Computed values

39R-SiC by DFT-PBEsol => cell length a 3.079 Å, lattice parameter c 98.16 Å, mass density 3.223 g/cm³, average distance from each atom to its closest neighbor 1.885 Å, minimum first-shell coordination distance d_min of C 1.884 Å, maximum distance from C to its first-shell neighbors 1.893 Å [experiment: a = 3.073, c = 82.94 Å (33R); SiC (hexagonal, P63mc): density = 3.17 g/cm³ (single crystal, specific gravity)]
Ga2AlSbAs2 (P3m1), -1% uniaxial strain along [11-20] by PET-OMat-S+D3(BJ) (machine-learned potential) (remark: without LO-TO splitting) => top zone-centre optical mode 366 cm⁻¹
ordered Hf0.5Zr0.5N (P3m1) by DFT-PBEsol => volume 11.6 Å^3/atom
rock-salt SnS, constrained to the PbS lattice by DFT-PBEsol => G_H 29.58 GPa, Young's modulus E in the Hill approximation 72.36 GPa, C11 107.4 GPa, C12 11.62 GPa, C44 21.21 GPa, ν (Hill average) 0.223 [experiment: SnS (Pnma): shear modulus = 23.1 GPa (at room temperature, from the speeds of sound, on a sintered polycrystal); unstrained SnS (Pnma): Young's modulus = 39.6 GPa (ultrasonic pulse echo), Poisson's ratio = 0.37 (ultrasonic pulse echo)]